hybrid DFT (HSE06) run on NiAs-type BaO, -1% (112̄0) biaxial strain finished: theoretical band gap Eg = 3.80 eV; vs experiment: unstrained BaO (Fm-3m): band gap 4.2 eV (single crystal)
hybrid DFT (HSE06) run on Ga₄P₂AsSb (P3m1, No. 156), ε_[11̄00] = -2%, uniaxial finished: theoretical band gap Eg = 0.23 eV
DSH run on LaScIn₂O₆ (R3̄, No. 148) finished: theoretical band gap Eg = 5.72 eV
rev-vdW-DF2 run on Sc₂Zr₂Cd (I4/mmm, No. 139) finished: theoretical band gap Eg = 0.00 eV
WC run on ZrNbCN (P2₁/m, No. 11) finished: theoretical band gap Eg = 0.00 eV
HSEsol+SOC run on ScZrP (P4/nmm), on the lattice of ScTiP finished: theoretical band gap Eg = 0.00 eV
hybrid DFT (HSE06) run on LuMoO4Cl (P-1), +2% biaxial strain in the (001) plane finished: theoretical band gap Eg = 3.92 eV
DD-RSH-CAM run on MgCdZn₄Te₆ (Pmm2, No. 25) finished: theoretical band gap Eg = 2.47 eV
hybrid DFT (HSE06) run on CoPtCu₂ (C2/m, No. 12) finished: theoretical band gap Eg = 0.00 eV
DFT (LDA) run on Ge₄SSe₃ (Pmmm, No. 47) finished: theoretical band gap Eg = 0.00 eV; vs experiment: GeS0.25Se0.75 (alloy, Pnma): band gap 1.27 eV (nanostructure, diffuse reflectance)
hybrid DFT (HSE06) run on Zr3Sn (Cmcm) finished: theoretical band gap Eg = 0.00 eV; vs experiment: Zr3Sn (A15, Pm-3n): band gap 0 eV (a metal, no gap)
DFT (r2SCAN) run on K₂TaNbO₆ (Imm2, No. 44) finished: theoretical band gap Eg = 2.50 eV; vs experiment: KTa0.5Nb0.5O3 (alloy): band gap 3.6 eV
r2SCAN+SOC run on BaCaSn (P-1) finished: theoretical band gap Eg = 0.00 eV
WC run on Y2PtO2 (I4/mmm) finished: theoretical band gap Eg = 0.00 eV
optB88-vdW run on CaLaCoNi (Amm2, No. 38) finished: theoretical band gap Eg = 0.00 eV
DFT (r2SCAN) run on Lu₄NbV₃Si₄ (I4̄2m, No. 121) (remark: doubtful) finished: theoretical band gap Eg = 0.00 eV